DFT results

compound  space group  method  result  measured
SrGaP  No. 62  Boltzmann equation in the hybrid HSE06  relative coherence contribution to the lattice thermal conductivity at 300 K (BTE, HSE06) 3.32 %; mode-averaged relative phonon linewidth ⟨Γ/ω⟩ (HSE06 + BTE, 300 K) 2.05 %  -
GaGeO₃  No. 162  Boltzmann equation in the hybrid HSE06  relative coherence contribution to the lattice thermal conductivity at 300 K (BTE, HSE06) 1.62 %; lattice thermal conductivity anisotropy ratio κ_max/κ_min at 300 K (BTE, HSE06) 1.41; smallest eigenvalue of κ_lat (HSE06, phonon BTE, T = 300 K) 20.32 W m⁻¹ K⁻¹; mode-averaged relative phonon linewidth ⟨Γ/ω⟩ (HSE06 + BTE, 300 K) 1.29 %; direction-averaged lattice thermal conductivity κ_lat at 300 K from the HSE06 phonon BTE 25.93 W m⁻¹ K⁻¹; average lattice thermal conductivity at 300 K for a grain size of 20 nm (HSE06) 5 W m⁻¹ K⁻¹  -
Mg₂GaSbN₄  No. 31  Boltzmann equation in the hybrid HSE06  relative coherence contribution to the lattice thermal conductivity at 300 K (BTE, HSE06) 0.32 %; lattice thermal conductivity anisotropy ratio κ_max/κ_min at 300 K (BTE, HSE06) 1.55; smallest eigenvalue of κ_lat (HSE06, phonon BTE, T = 300 K) 49.92 W m⁻¹ K⁻¹; mode-averaged phonon linewidth normalized by frequency at 300 K with the HSE06 hybrid functional 0.4 %; κ_l,avg (HSE06, T = 300 K) 63.73 W m⁻¹ K⁻¹  -
Ga₄GeSb₂Te  No. 121  Boltzmann equation in the hybrid HSE06  relative coherence contribution to the lattice thermal conductivity at 300 K (BTE, HSE06) 1.00 %; lattice thermal conductivity anisotropy ratio κ_max/κ_min at 300 K (BTE, HSE06) 1.12; smallest eigenvalue of κ_lat (HSE06, phonon BTE, T = 300 K) 12.01 W m⁻¹ K⁻¹; mode-averaged relative phonon linewidth ⟨Γ/ω⟩ (HSE06 + BTE, 300 K) 0.70 %; κ_l,avg (HSE06, T = 300 K) 13.0 W m⁻¹ K⁻¹  -
CaTa₂O₆ (calcium metatantalate)  No. 60  Boltzmann equation in the hybrid HSE06  relative coherence contribution to the lattice thermal conductivity at 300 K (BTE, HSE06) 10.20 %; lattice thermal conductivity anisotropy ratio κ_max/κ_min at 300 K (BTE, HSE06) 1.89; HSE06 lattice thermal conductivity along the least conductive direction at 300 K 3.40 W m⁻¹ K⁻¹; mode-averaged relative phonon linewidth ⟨Γ/ω⟩ (HSE06 + BTE, 300 K) 1.71 %; direction-averaged lattice thermal conductivity κ_lat at 300 K from the HSE06 phonon BTE 4.45 W m⁻¹ K⁻¹  -
Ba₂NiWO₆ (barium nickel tungstate)  No. 225  Boltzmann equation in the hybrid HSE06  relative coherence contribution to the lattice thermal conductivity at 300 K (BTE, HSE06) 5.12 %; mode-averaged relative phonon linewidth ⟨Γ/ω⟩ (HSE06 + BTE, 300 K) 1.48 %  -
CdIn₄Sb₄S  No. 160  Boltzmann equation in the hybrid HSE06  relative coherence contribution to the lattice thermal conductivity at 300 K (BTE, HSE06) 3.34 %; mode-averaged relative phonon linewidth ⟨Γ/ω⟩ (HSE06 + BTE, 300 K) 3.40 %  -
Cd6PtO8  Fm-3m  Boltzmann equation in the hybrid HSE06  relative coherence contribution to the lattice thermal conductivity at 300 K (BTE, HSE06) 8.46 %; lattice thermal conductivity anisotropy ratio κ_max/κ_min at 300 K (BTE, HSE06) 1.00; smallest eigenvalue of κ_lat (HSE06, phonon BTE, T = 300 K) 4.70 W m⁻¹ K⁻¹; mode-averaged phonon linewidth normalized by frequency at 300 K with the HSE06 hybrid functional 4.1 %; κ_l,avg (HSE06, T = 300 K) 4.7 W m⁻¹ K⁻¹  -
MgZnSi2P4  I-4  Boltzmann equation in the hybrid HSE06  relative coherence contribution to the lattice thermal conductivity at 300 K (BTE, HSE06) 0.58 %; lattice thermal conductivity anisotropy ratio κ_max/κ_min at 300 K (BTE, HSE06) 1.00; smallest eigenvalue of κ_lat (HSE06, phonon BTE, T = 300 K) 19.51 W m⁻¹ K⁻¹; mode-averaged phonon linewidth normalized by frequency at 300 K with the HSE06 hybrid functional 0.7 %; κ_l,avg (HSE06, T = 300 K) 19.53 W m⁻¹ K⁻¹  -
baddeleyite-type scandium oxyfluoride  -  Boltzmann equation in the hybrid HSE06  relative coherence contribution to the lattice thermal conductivity at 300 K (BTE, HSE06) 8.10 %; lattice thermal conductivity anisotropy ratio κ_max/κ_min at 300 K (BTE, HSE06) 1.53; smallest eigenvalue of κ_lat (HSE06, phonon BTE, T = 300 K) 5.75 W m⁻¹ K⁻¹; mode-averaged relative phonon linewidth ⟨Γ/ω⟩ (HSE06 + BTE, 300 K) 2.10 %; κ_l,avg (HSE06, T = 300 K) 7.26 W m⁻¹ K⁻¹  -
MgHgO₂  No. 166  Boltzmann equation in the hybrid HSE06  relative coherence contribution to the lattice thermal conductivity at 300 K (BTE, HSE06) 1.30 %; HSE06 anisotropy ratio (max/min) of the lattice thermal conductivity at 300 K 1.91; HSE06 lattice thermal conductivity along the least conductive direction at 300 K 13.52 W m⁻¹ K⁻¹; mode-averaged phonon linewidth normalized by frequency at 300 K with the HSE06 hybrid functional 2.6 %; direction-averaged lattice thermal conductivity κ_lat at 300 K from the HSE06 phonon BTE 17.63 W m⁻¹ K⁻¹  -
ZnIn₂SnO₆  No. 146  Boltzmann equation in the hybrid HSE06  relative coherence contribution to the lattice thermal conductivity at 300 K (BTE, HSE06) 5.24 %; lattice thermal conductivity anisotropy ratio κ_max/κ_min at 300 K (BTE, HSE06) 1.09; HSE06 lattice thermal conductivity along the least conductive direction at 300 K 5.83 W m⁻¹ K⁻¹; mode-averaged relative phonon linewidth ⟨Γ/ω⟩ (HSE06 + BTE, 300 K) 2.22 %; direction-averaged lattice thermal conductivity κ_lat at 300 K from the HSE06 phonon BTE 6.20 W m⁻¹ K⁻¹  -
SrCu₂S₂  No. 141  Boltzmann equation in the hybrid HSE06  relative coherence contribution to the lattice thermal conductivity at 300 K (BTE, HSE06) 10.83 %; lattice thermal conductivity anisotropy ratio κ_max/κ_min at 300 K (BTE, HSE06) 1.00; HSE06 lattice thermal conductivity along the least conductive direction at 300 K 1.49 W m⁻¹ K⁻¹; mode-averaged relative phonon linewidth ⟨Γ/ω⟩ (HSE06 + BTE, 300 K) 3.13 %; direction-averaged lattice thermal conductivity κ_lat at 300 K from the HSE06 phonon BTE 1.49 W m⁻¹ K⁻¹  -
cubic scandium oxide  -  Boltzmann equation in the hybrid HSE06  relative coherence contribution to the lattice thermal conductivity at 300 K (BTE, HSE06) 8.69 %; lattice thermal conductivity anisotropy ratio κ_max/κ_min at 300 K (BTE, HSE06) 1.00; smallest eigenvalue of κ_lat (HSE06, phonon BTE, T = 300 K) 14.25 W m⁻¹ K⁻¹; mode-averaged relative phonon linewidth ⟨Γ/ω⟩ (HSE06 + BTE, 300 K) 1.21 %; κ_l,avg (HSE06, T = 300 K) 14.3 W m⁻¹ K⁻¹  thermal conductivity 17 W/(m K) (bixbyite, 298 K)
SrGa2Te4  Cccm  Boltzmann equation in the hybrid HSE06  relative coherence contribution to the lattice thermal conductivity at 300 K (BTE, HSE06) 5.98 %; lattice thermal conductivity anisotropy ratio κ_max/κ_min at 300 K (BTE, HSE06) 2.11; smallest eigenvalue of κ_lat (HSE06, phonon BTE, T = 300 K) 1.01 W m⁻¹ K⁻¹; mode-averaged relative phonon linewidth ⟨Γ/ω⟩ (HSE06 + BTE, 300 K) 1.75 %; κ_l,avg (HSE06, T = 300 K) 1.38 W m⁻¹ K⁻¹  -
Zn₃Ta₂O₈  No. 15  Boltzmann equation in the hybrid HSE06  relative coherence contribution to the lattice thermal conductivity at 300 K (BTE, HSE06) 6.17 %; lattice thermal conductivity anisotropy ratio κ_max/κ_min at 300 K (BTE, HSE06) 1.30; smallest eigenvalue of κ_lat (HSE06, phonon BTE, T = 300 K) 5.72 W m⁻¹ K⁻¹; mode-averaged relative phonon linewidth ⟨Γ/ω⟩ (HSE06 + BTE, 300 K) 2.05 %; κ_l,avg (HSE06, T = 300 K) 6.52 W m⁻¹ K⁻¹  -
Mg4HgS5  R3m  Boltzmann equation in the hybrid HSE06  relative coherence contribution to the lattice thermal conductivity at 300 K (BTE, HSE06) 2.12 %; lattice thermal conductivity anisotropy ratio κ_max/κ_min at 300 K (BTE, HSE06) 6.90; smallest eigenvalue of κ_lat (HSE06, phonon BTE, T = 300 K) 1.60 W m⁻¹ K⁻¹; mode-averaged relative phonon linewidth ⟨Γ/ω⟩ (HSE06 + BTE, 300 K) 1.69 %; direction-averaged lattice thermal conductivity κ_lat at 300 K from the HSE06 phonon BTE 7.88 W m⁻¹ K⁻¹; average lattice thermal conductivity at 300 K for a grain size of 20 nm (HSE06) 3.61 W m⁻¹ K⁻¹  -
CuAu-ordered InAlAs₂  -  Boltzmann equation in the hybrid HSE06  relative coherence contribution to the lattice thermal conductivity at 300 K (BTE, HSE06) 0.16 %; lattice thermal conductivity anisotropy ratio κ_max/κ_min at 300 K (BTE, HSE06) 1.35; smallest eigenvalue of κ_lat (HSE06, phonon BTE, T = 300 K) 21.18 W m⁻¹ K⁻¹; mode-averaged relative phonon linewidth ⟨Γ/ω⟩ (HSE06 + BTE, 300 K) 0.43 %; direction-averaged lattice thermal conductivity κ_lat at 300 K from the HSE06 phonon BTE 26.12 W m⁻¹ K⁻¹; average lattice thermal conductivity at 300 K for a grain size of 20 nm (HSE06) 4.51 W m⁻¹ K⁻¹  -
Cd₂Ta₂O₇ (cadmium pyrotantalate)  No. 227  Boltzmann equation in the hybrid HSE06  relative coherence contribution to the lattice thermal conductivity at 300 K (BTE, HSE06) 45.27 %; lattice thermal conductivity anisotropy ratio κ_max/κ_min at 300 K (BTE, HSE06) 1.00; smallest eigenvalue of κ_lat (HSE06, phonon BTE, T = 300 K) 1.96 W m⁻¹ K⁻¹; mode-averaged relative phonon linewidth ⟨Γ/ω⟩ (HSE06 + BTE, 300 K) 7.12 %; κ_l,avg (HSE06, T = 300 K) 1.96 W m⁻¹ K⁻¹  -
YCu₂O₄  No. 15  Boltzmann equation in the hybrid HSE06  relative coherence contribution to the lattice thermal conductivity at 300 K (BTE, HSE06) 2.26 %; mode-averaged relative phonon linewidth ⟨Γ/ω⟩ (HSE06 + BTE, 300 K) 1.02 %  -
SnGeSi₂  No. 122  Boltzmann equation in the hybrid HSE06  relative coherence contribution to the lattice thermal conductivity at 300 K (BTE, HSE06) 0.00 %; lattice thermal conductivity anisotropy ratio κ_max/κ_min at 300 K (BTE, HSE06) 1.12; smallest eigenvalue of κ_lat (HSE06, phonon BTE, T = 300 K) 52.85 W m⁻¹ K⁻¹; mode-averaged relative phonon linewidth ⟨Γ/ω⟩ (HSE06 + BTE, 300 K) 0.20 %; κ_l,avg (HSE06, T = 300 K) 57.1 W m⁻¹ K⁻¹  -
CuAl₃Sb₂Se₂  No. 115  Boltzmann equation in the hybrid HSE06  relative coherence contribution to the lattice thermal conductivity at 300 K (BTE, HSE06) 1.24 %; lattice thermal conductivity anisotropy ratio κ_max/κ_min at 300 K (BTE, HSE06) 1.60; smallest eigenvalue of κ_lat (HSE06, phonon BTE, T = 300 K) 5.39 W m⁻¹ K⁻¹; mode-averaged relative phonon linewidth ⟨Γ/ω⟩ (HSE06 + BTE, 300 K) 1.58 %; direction-averaged lattice thermal conductivity κ_lat at 300 K from the HSE06 phonon BTE 7.56 W m⁻¹ K⁻¹; average lattice thermal conductivity at 300 K for a grain size of 20 nm (HSE06) 1.93 W m⁻¹ K⁻¹  -
alpha-TeO2  P41212  Boltzmann equation in the hybrid HSE06  relative coherence contribution to the lattice thermal conductivity at 300 K (BTE, HSE06) 10.49 %; lattice thermal conductivity anisotropy ratio κ_max/κ_min at 300 K (BTE, HSE06) 1.05; HSE06 lattice thermal conductivity along the least conductive direction at 300 K 3.10 W m⁻¹ K⁻¹; mode-averaged relative phonon linewidth ⟨Γ/ω⟩ (HSE06 + BTE, 300 K) 3.19 %; direction-averaged lattice thermal conductivity κ_lat at 300 K from the HSE06 phonon BTE 3.16 W m⁻¹ K⁻¹  thermal conductivity 3 W/(m K) (paratellurite, single crystal)
O3-sodium cobalt oxide  -  Boltzmann equation in the hybrid HSE06  relative coherence contribution to the lattice thermal conductivity at 300 K (BTE, HSE06) 0.44 %; HSE06 anisotropy ratio (max/min) of the lattice thermal conductivity at 300 K 3.48; HSE06 lattice thermal conductivity along the least conductive direction at 300 K 14.87 W m⁻¹ K⁻¹; mode-averaged phonon linewidth normalized by frequency at 300 K with the HSE06 hybrid functional 0.7 %; direction-averaged lattice thermal conductivity κ_lat at 300 K from the HSE06 phonon BTE 39.48 W m⁻¹ K⁻¹  thermal conductivity 37 W/(m K) (in the basal plane, 300 K)